Computed values

According to r²SCAN, TiTa3Nb2C3 in Cm (+1% biaxial strain in the (001) plane) has an a-axis lattice constant of 11.22 Å, a b-axis length of 3.155 Å, a lattice constant c of 7.341 Å, a ρ of 10.73 g/cm^3, an average nearest-neighbour interatomic distance of 2.167 Å and a min. Ta–1NN distance of 2.154 Å.
According to revPBE, L10 CuNi (remark: doubtful) has an electronic density of states near the Fermi level (within about 0.2 eV) of 1.253 states/eV per atom.
At the PBE level, pyrochlore lutetium hafnate in Fd-3m shows an isotropic Poisson ratio (VRH) of 0.265, a longitudinal sound velocity v_l (polycrystalline) of 5.625 km s⁻¹, an aggregate shear-wave velocity V_S of 3.183 km s⁻¹ and a θ_D^el of 451.1 K.
At the HSE06+D3(BJ) level, LiNa4H5 in I4/mmm shows a calculated VBM–CBM gap of 4.7 eV.
At the PBE level, SnSi3Ge4 in Pmm2 (-1% biaxial strain in the (001) plane) shows a cell volume per atom of 23 Å³/atom.
According to vdW-DF-cx, Ti3HfO8 in Pmm2 (remark: doubtful) has a harmonic average of the effective mass of holes over crystal directions of 1.081 m₀.
According to LDA, Pd8Ge3Si in Pmm2 (at 16 GPa) has an electronic density of states near the Fermi level (within about 0.4 eV) of 0.398 states/eV per atom.
Experimentally, unstrained FeNi (P4/mmm) has a volume of 11.49 Å³/atom (diffraction). According to LDA, L10 FeNi in P4/mmm (+1% uniaxial strain along [100]) has a cell volume per atom of 10 Å³/atom.